Computed values

PBE+D3(BJ) gives CdHgAsF in P-6m2, #187 a heat of formation of -0.62 eV/atom. PBEsol gives TiFeO₃ in R3c, #161 a D_calc of 4.989 g/cm3, a mean nearest-neighbour (NN) spacing of 1.922 angstrom, a length of lattice vector a of 5.037 angstrom, a lattice parameter c of 13.79 angstrom and a shortest interatomic distance involving Fe of 2.011 angstrom. Experiment gives it a density of 4.9 g/cm³ (wangdaodeite (LiNbO3 type)) and a = 5.123, c = 13.76 Å (powder diffraction). PBE gives NbW in Cmmm, #65 a V/N of 16.9 Å³ per atom. PBEsol gives Sn3GeO8 in C2/m a conduction-band effective mass of 0.18 m0. PET-OMAD-S (machine-learned potential) predicts that K3PS2Se2 in Fmm2 has a compression modulus of 18 GPa. vdW-DF2 predicts that GaAl₂As₃ in P-3m1, #164 has a heat of formation of -0.14 eV/atom. PBE+D4 predicts that a sheet of ZnHgBr4 (+2.4% biaxial strain in its plane) has a CBM depth below vacuum of 4.89 eV. PBEsol predicts that Na₂ThF₆ in P-62m, #189 has a hole effective mass (harmonic mean over directions) of 2.502 m0, a VRH shear modulus G of 22.75 GPa, a VRH-averaged elastic modulus E of 59.94 GPa, a single-crystal elastic constant C11 of 72.22 GPa and a single-crystal elastic constant C12 of 42.24 GPa. PBE+rVV10L predicts that Se₅Te in C2, #5 has a hole effective mass (harmonic mean over directions) of 0.182 m0. PBEsol predicts that 1:2 ordered perovskite Ba₃MgNb₂O₉ (uniaxially strained by -2.4% along [0001]) has a conduction-band effective mass of 0.69 m0. r²SCAN+rVV10 gives ZrHf₂SSe₅ in P3m1, #156 (uniaxially strained by +0.5% along [0001]) an elastic strain energy of 0.067 meV atom⁻¹ and a uniaxial stress (tension positive) of 0.171 GPa. r2SCAN predicts that CaLa₂TiO₆ in P2₁/c, #14 (remark: doubtful: it includes the strain energy of another functional's geometry) has a heat of formation of -3.63 eV/atom. PBEsol gives a free-standing 2D crystal of MoReS₄ (isotropic in-plane strain of +1.6%) a density of electronic states g(E) within roughly 0.2 eV on either side of the Fermi level of 0.576 states/eV per atom. HSE06@PBE gives HfSn₃O₆ in P4/mmm, #123 a calculated direct gap E_g,dir of 2.833 eV. PBEsol predicts that SnSi₃O₈ in Pmmm, #47 ((001) in-plane biaxial strain of +2%) has a hole effective mass (harmonic mean over directions) of 1.362 m0 and a mean biaxial stress (tension positive) of 13.88 GPa. PBEsol predicts that GeSi₇ in Amm2, #38 (at 3 GPa) has a V/N of 19.7 Å³ per atom. PBEsol predicts that a sheet of SnSSe has a length of lattice vector a of 3.727 angstrom, a length of lattice vector b of 6.442 angstrom, a mean nearest-neighbour (NN) spacing of 2.614 angstrom and a height difference Δz between the highest and lowest atoms of 3.221 angstrom. PBEsol predicts that cubic BaTiO₃ (uniaxially strained by +1.5% along [001]) (remark: doubtful) has a hole effective mass (harmonic mean over directions) of 1.121 m0. SevenNet-l3i5 (machine-learned potential) predicts that FeCoPtNi in Pmmm, #47 has a VRH shear modulus G of 80.34 GPa and a VRH-averaged elastic modulus E of 212.9 GPa. r2SCAN predicts that Ca₂ZnO₂Cl₂ in I4/mmm, #139 (at 10 GPa) has a hole effective mass (harmonic mean over directions) of 0.696 m0. PBE+D3(BJ) predicts that Fe₄SeTe₃ in P4mm, #99 has a density of electronic states g(E) within roughly 0.2 eV on either side of the Fermi level of 0.665 states/eV per atom, a spin polarisation in the vicinity of the Fermi level of 20.35 % and a maximum local spin moment of 2.013 μB. r²SCAN+rVV10 predicts that WNbP₂Br₂ in P-6m2, #187 ((0001) plane strained biaxially by +1.6%, remaining dimensions unchanged) has a density of electronic states g(E) within roughly 0.2 eV on either side of the Fermi level of 0.694 states/eV per atom. PBEsol gives LiPtCd2 in Fm-3m (remark: without LO-TO splitting) a highest-frequency Γ mode without LO–TO splitting of 325 1/cm. PET-MAD-S 1.6+D3(BJ) (machine-learned potential) gives BaSnO₃ in Imma, #74 (remark: doubtful) a V/N of 14.0 Å³ per atom. Measurements on BaSnO3 (Pm-3m) find a volume of 13.87 Å³/atom (diffraction). PBE gives LiAgB2C2 in P-3m1 a calculated electronic band gap of 0.00 eV. PBE gives NaLiBi₂O₆ in R3, #146 a lowest optical phonon frequency at Γ (imaginary shown as negative) of 146.4 1/cm. r2SCAN predicts that Bi₂RuFeO₆ in R3, #146 ((0001) in-plane biaxial strain of -2%) (remark: doubtful: the average over energy may be far from the value at the Fermi level itself, and can even change the other way) has a density of electronic states g(E) within roughly 0.2 eV on either side of the Fermi level of 0.623 states/eV per atom. PBEsol predicts that BaSrTi₂O₆ in Amm2, #38 has a conduction-band effective mass of 0.62 m0. PBEsol gives BaTaPO₂ in P4/mmm, #123 a calculated electronic band gap of 0.00 eV. PET-OMat-S (machine-learned potential) predicts that Ca₂MgPdCu in Imm2, #44 has a heat of formation of -0.40 eV/atom. PBE predicts that YNi₂B₂C in I4/mmm, #139 has a length of lattice vector a of 3.545 angstrom, a lattice parameter c of 10.40 angstrom, a D_calc of 6.095 g/cm3, a mean nearest-neighbour (NN) spacing of 1.862 angstrom, a shortest B nearest-neighbour distance of 1.495 angstrom and a longest B–neighbour distance in the first coordination sphere of 1.495 angstrom. Experimentally, YNi2B2C (I4/mmm) has a = 3.52 Å (approximate). GLLB-SC gives CdZnS₂ in Cm, #8 (+1.8% shear, axes [100] and [010]) a calculated electronic band gap of 2.87 eV.